{"formula": "2H delafossite copper gallium oxide", "observed": "CuGaO2 (R-3m): volume 11.32 Å³/atom (diffraction)", "xc": "WC", "atomic volume [Å³/atom]": 10.9}
{"formula": "Ba3Ti2SnO9", "sg": "Cmmm", "case": "-3% biaxial strain in the (001) plane", "xc": "rigid-ion Morse (force field)", "elastic strain energy [meV per atom]": 20.29, "mean in-plane normal stress in the tension-positive convention [GPa]": -8.652}
{"formula": "PbGeMoO6", "sg": "P312", "xc": "PBE", "remark": "doubtful", "average electron effective mass [m_e]": 0.99}
{"formula": "TiSiC2", "sg": "P3m1", "case": "on the lattice of HfSiC2", "xc": "LDA", "average electron effective mass [m_e]": 1.00}
{"formula": "ordered HgS0.5Se0.5", "sg": "Amm2", "case": "fixed Pb2SSe cell", "xc": "LDA", "mean carrier speed at the Fermi energy [10⁵ m/s]": 2.894}
{"formula": "CaNiGeH", "sg": "P4/nmm", "case": "(100) in-plane biaxial strain of -1%", "observed": "unstrained CaNiGeH (P4/nmm): volume 15.56 Å³/atom (diffraction)", "xc": "PET-OMat-S (machine-learned potential)", "atomic volume [Å³/atom]": 15.2}
{"formula": "dhcp aluminum", "sg": "P6_3/mmc", "case": "shear strain of +0.75% between the [1-100] and [11-20] directions", "xc": "PET-MAD-S 1.6 (machine-learned potential)", "lowest optical phonon frequency at Γ (imaginary shown as negative) [1/cm]": 90.61}
{"formula": "Ta2Mo2Ge3Si5", "sg": "Amm2", "xc": "PBE", "mean density of states in a window of roughly ±0.4 eV centred on EF [states/eV per atom]": 0.290}
{"formula": "GePb2O6", "sg": "C222", "xc": "optB88-vdW", "remark": "doubtful", "mh* (harmonic average over directions) [m_e]": 5.990}
{"formula": "NaCl-type sodium iodide", "case": "-4.5% uniaxial deformation along [111]", "observed": "unstrained NaI (Fm-3m): volume 33.90 Å³/atom (diffraction)", "xc": "MACE-MPA-0 (machine-learned potential)", "atomic volume [Å³/atom]": 34.3}
{"formula": "diamond-cubic Ge", "sg": "Fd-3m", "observed": "shear modulus 54.8 GPa, Young's modulus 131.6 GPa (isotropic aggregate from single-crystal data), Poisson's ratio 0.28, microindentation hardness 7.644 GPa, longitudinal speed of sound 5400 m/s", "xc": "GFN1-xTB (tight binding)", "isotropic shear modulus μ (Hill approximation) [GPa]": 34.11, "isotropic Young's modulus in the Voigt–Reuss–Hill (VRH) scheme [GPa]": 88.00, "total-energy difference E − E_P63/mmc [meV per atom]": -1.94, "Voigt-Reuss-Hill Poisson ratio ν_VRH": 0.290, "Vickers hardness (empirical model) [GPa]": 5.151, "polycrystalline P-wave velocity [km/s]": 4.831}
{"formula": "BiSbSe3", "case": "2D form, +1% in-plane biaxial strain", "xc": "r2SCAN", "elastic strain energy [meV per atom]": 1.566, "average in-plane stress (tensile positive) [N/m]": 0.936}
{"formula": "BaPbTi2O6", "sg": "Amm2", "xc": "PBEsol", "lattice parameter a [angstrom]": 7.850, "b-axis length [angstrom]": 5.635, "unit-cell parameter c [angstrom]": 5.692, "density [g/cm3]": 7.074, "average nearest-neighbor distance ⟨dNN⟩ [angstrom]": 2.031, "shortest Pb–X distance (X in the first shell) [angstrom]": 2.454}
{"formula": "Cd4Zn3Te7", "sg": "Imm2", "xc": "TPSS", "theoretical E_gap [eV]": 0.92}
{"formula": "Fe3Co2", "sg": "I4/mmm", "xc": "PET-OMat-S (machine-learned potential)", "enthalpy of formation [eV per atom]": -0.05}
{"formula": "lanthanum aluminate", "sg": "P6_3/mmc", "observed": "LaAlO3 (R-3c): band gap 5.6 eV (single crystal, optical measurement)", "xc": "HSEsol", "theoretical E_gap [eV]": 4.81}
{"formula": "Ta2N2PI", "sg": "Pc", "xc": "LDA", "remark": "doubtful: it includes the strain energy of another functional's geometry", "enthalpy of formation [eV per atom]": -0.76}
{"formula": "BiI3", "sg": "P-31m", "observed": "BiI3 (R-3): volume 42.23 Å³/atom (diffraction)", "xc": "PBE+D3(BJ)", "atomic volume [Å³/atom]": 42.3}
{"formula": "WMo3N4", "sg": "C2/m", "xc": "r2SCAN", "atomic volume [Å³/atom]": 10.0}
{"formula": "Ga4TeSeS2", "case": "sheet", "xc": "PBEsol", "remark": "doubtful", "valence band maximum below the vacuum level [eV]": 5.42}
{"formula": "CdZnV4O8", "sg": "F-43m", "xc": "LDA", "mean density of states in a window of roughly ±0.4 eV centred on EF [states/eV per atom]": 0.524, "DOS spin polarization near EF [%]": 7.42, "maximum atom-resolved spin moment [μ_B]": 0.450}
{"formula": "Hf3Si3N8", "sg": "Imm2", "case": "at a pressure of 8 GPa", "xc": "PET-OMAD-S+D3(BJ) (machine-learned potential)", "atomic volume [Å³/atom]": 10.5}
{"formula": "MgW", "sg": "Cmmm", "xc": "PBE", "mean density of states in a window of roughly ±0.2 eV centred on EF [states/eV per atom]": 0.550, "mean carrier speed at the Fermi energy [10⁵ m/s]": 5.152}
{"formula": "CuFe", "sg": "R-3m", "xc": "MACE-MPA-0 (machine-learned potential)", "remark": "without LO-TO splitting", "highest optical phonon frequency at Γ [1/cm]": 245}